Benchmark for Heusler TaCo2Ga

Lattice constant a
- calculated, r2SCAN: 5.912 Å
- calculated, PBEsol: 5.879 Å
- measured: 5.923 Å (Cu2MnAl type)

Volume
- calculated, PBEsol: 12.7 Å³/atom
- calculated, PBE: 13.2 Å³/atom
- calculated, MACE-MPA-0 (machine-learned potential): 13 Å³/atom
- calculated, HSE06: 13.06 Å³/atom
- calculated, r2SCAN: 12.91 Å³/atom
- calculated, SCAN: 12.79 Å³/atom
- calculated, PET-OMat-S (machine-learned potential): 13.17 Å³/atom
- calculated, r²SCAN+rVV10: 12.8 Å³/atom
- measured: 12.99 Å³/atom (diffraction)